Calculated properties

TaNb3N4 (space group P21/m) (at 12 GPa) was studied in r²SCAN (remark: doubtful: the cell's symmetry or starting geometry may have kept it from a lower structure), where its atomic volume equals 10.4 A^3/atom.

WCoCu4 (space group F-43m) was studied in rMS-RPBEl, where its total magnetic moment per atom equals 0.17 μB per atom.

Within HSE, ScNdAs (space group I4/mmm) is found to have an atomic volume of 23.9 A^3/atom.

Within HSE, Bi$_{2}$RbCsO$_{5}$ (space group P1) is found to have a computed band-gap energy of 2.23 eV.

Ru$_{3}$WCu$_{2}$Ti$_{2}$ (space group P4mm) was studied in GGA-PBEsol, where its formation energy equals -0.08 eV/atom.

GeSiC (space group Ima2) was studied in SOGGA, where its average DOS within approximately ±0.2 eV of the Fermi level equals 0.386 states/eV per atom.

MnRbSe$_{2}$ (space group I$\bar{4}$m2) was studied in PBEsol+DMFT, where its largest paramagnetic-state d-shell local moment at long times equals 3.745 Bohr magnetons and its largest instantaneous d-shell magnetic moment equals 3.918 Bohr magnetons.

nickel niobate (space group Cmmm) was studied in HSE (remark: not the ground state), where its atomic volume equals 11.3 A^3/atom. When NiNb2O6 (Pbcn) is measured, the volume is 11.16 Å³/atom (diffraction).